| Crystal | Symmetry | System | Theory | Remark | Result | experimental value |
|---|---|---|---|---|---|---|
| SrY2S3 | Immm | - | HSEsol | doubtful: it includes the strain energy of another functional's geometry | energy per atom referenced to form 1 in space group P-3m1 34.81 meV/atom | - |
| ordered GaTe0.5Se0.5 | P-3m1 | at 8 GPa | TASK | - | calculated band gap 0.9 eV | GaTe0.5Se0.5 (alloy, monoclinic, C2/m): band gap = 1.8 eV (nanostructure, photoluminescence) |
| GeSi2 | P6222 | - | DFT (LDA) | - | atomic volume 16 Å3/atom | - |
| NaAu2PO4 | I-42m | - | DFT (r2SCAN) | - | reflectance at 589 nm 16.29 %; index of refraction n for 589 nm light 2.296; k at 589 nm 0.327; index of refraction n for 193 nm light 1.726; k at 193 nm 0.736 | - |
| RhCo3Ag3Cu | P-4m2 | - | DFT-PBEsol | - | enthalpy of formation 0.4 eV/atom | - |
| Pt5Cu | P-6m2 | - | PBEsol+SOC | - | electronic DOS in a window of about ±0.2 eV centered on the Fermi energy 1.226 states/eV per atom | - |
| GaVSe4 | P-1 | - | DFT (LDA) | - | total magnetic moment per atom 0.0 μ_B/atom | - |
| Ga3Al3As4Sb2 | P3m1 | - | PET-OMAD-S (machine-learned potential) | - | c44 30.15 GPa; VRH Poisson's ratio 0.262; Vickers hardness predicted by an empirical model 4.976 GPa; polycrystalline longitudinal sound velocity 4.691 km s⁻¹; speed of sound (shear waves, polycrystal) 2.665 km s⁻¹; Debye temperature (elastic) 302.2 K | - |
| HfCuSi | Pnma | - | DFT (r2SCAN) | - | enthalpy of formation -0.6 eV/atom | - |
| NbMo | C2/m | - | vdW-DF | - | enthalpy of formation -0.1 eV/atom | - |
| MoSi2-type Cr2Al | - | +1% uniaxial strain along [100] | DFT-PBEsol | - | electronic DOS in a window of about ±0.2 eV centered on the Fermi energy 0.856 states/eV per atom; average Fermi velocity 2.716 10⁵ m/s; E(ε) − E(0) 1.096 meV/atom; σ (uniaxial, tension positive) 2.849 GPa | - |
| LiPt4PdSb | P4/mmm | - | hybrid DFT (HSE06) | - | calculated band gap 0.0 eV | - |